Fe3Co2Ni (P4/mmm) was studied in PW91, where its net magnetic moment μ equals 2.08 μ_B/atom.
Ba₂LaAsO₆ (No. 225) was studied in DFT-PBEsol (remark: without LO-TO splitting), where its highest Γ-point phonon frequency equals 724 cm-1.
Within PET-OMat-S (machine-learned potential), Sc₃CoBC₃ (No. 8) (under uniaxial strain of +0.75% in the [100] direction) is found to have an average volume per atom of 11.6 Å3/atom.
ferroelectric LiNbO3 (R3c) (-3% uniaxial strain along [1-100], other dimensions held) was studied in AM05, where its harmonic mean of the directional hole effective masses equals 1.826 m_0.
CoAgAl (No. 107) (under uniaxial strain of +1.6% in the [001] direction) was studied in DFT-PBE, where its avg. transverse strain ε_T equals -0.587 %.
Within DFT-PBEsol, NbW₃S₇Se (No. 156) (remark: doubtful: it includes the strain energy of another functional's geometry) is found to have an E_f of -0.89 eV per atom.
Within revPBE+D3(BJ), a sheet of Ge (remark: without LO-TO splitting) is found to have a highest Γ-point phonon frequency of 327 cm-1.
3R-ScCuO₂ was studied in HSE06+D3(BJ)-ATM, where its computed smallest direct gap equals 3.647 eV. In experiments on it, the optical gap is 3.88 eV (3-layer polytype, powder, UV-vis absorption spectra).